[PBE0@PBE] orthorhombic Pb3HfZr2O9 [Cmmm]: computed band gap = 4.2 eV
[PBE+rVV10L] monoclinic Co3NiSi4 [P21], +3% biaxial strain in the (100) plane (remark: doubtful: the average over energy may be far from the value at the Fermi level itself, and can even change the other way): density of states within about 0.4 eV of the Fermi level = 0.392 states/eV per atom
[PET-OMAD-S+D3(BJ) (machine-learned potential)] rhombohedral Ag2TaNbO6 [R3], +2% biaxial strain in the (11-20) plane: energy relative to the unstrained cell = 6.369 meV/atom, mean in-plane stress, positive in tension = 4.372 GPa
[r2SCAN+rVV10] cubic LaPbAlNbO6 [F-43m], -3% biaxial strain in the (001) plane: computed band gap = 0.0 eV
[DFT-LDA] cubic Zn6SnO8 [Fm-3m]: formation energy = -1.6 eV/atom
[GGA-PBE] monoclinic Mn3Ni3Sn2 [Pm]: lattice constant a = 5.432 Å, lattice constant b = 4.363 Å, lattice constant c = 5.474 Å, density = 8.454 g/cm³, mean distance to the nearest neighbour = 2.555 Å, β of the conventional cell = 118.9 °
[rigid-ion Morse (force field)] monoclinic ordered Ge0.5Si0.5O2 [P2], -0.5% uniaxial strain along [001]: energy relative to the unstrained cell = 0.057 meV/atom, uniaxial stress, positive in tension = -0.272 GPa
[PET-OMat-S (machine-learned potential)] vacancy-ordered double perovskite cesium tellurium chloride [Fm-3m]: volume = 36 Å³/atom [expt.: volume = 31.65 Å³/atom (diffraction)]
[GGA-PBE] orthorhombic silver sulfate: mean electronic relative permittivity = 3.728, long-wavelength refractive index (mean over directions) = 1.931 [expt.: refractive index = 1.758]
[r2SCAN meta-GGA] ordered Sn0.5Ge0.5O, free-standing 2D crystal, +2.4% uniaxial strain along a shortest lattice vector: electron affinity = 2.4 eV
[HSE06 hybrid DFT] monoclinic ScGaAl2N4 [Pm]: computed band gap = 4.4 eV
[HSE06@PBE] monoclinic Zr2GeSiO8 [C2]: computed smallest direct gap = 6.370 eV
[r2SCAN meta-GGA] orthorhombic ZrTi2N3 [Immm], -1% biaxial strain in the (001) plane: longest distance from N to its first shell of neighbours = 2.235 Å, strain normal to the (001) plane = 0.668 %
[r2SCAN meta-GGA] hexagonal MoP (molybdenum phosphide) [P63/mmc], +3% uniaxial strain along [1-100]: volume = 15 Å³/atom [expt.: unstrained MoP (P-6m2): volume = 14.35 Å³/atom (diffraction)]
[GGA-PBE] monoclinic TiTa2Nb2N5 [C2/m], +0.5% biaxial strain in the (001) plane: lattice constant a = 9.923 Å, lattice constant b = 4.374 Å, lattice constant c = 6.952 Å, density = 10.35 g/cm³, mean distance to the nearest neighbour = 2.152 Å, shortest distance from N to its first shell of neighbours = 2.105 Å
[PET-OMat-S (machine-learned potential)] MnCoPt2 [Pmmm]: volume = 13 Å³/atom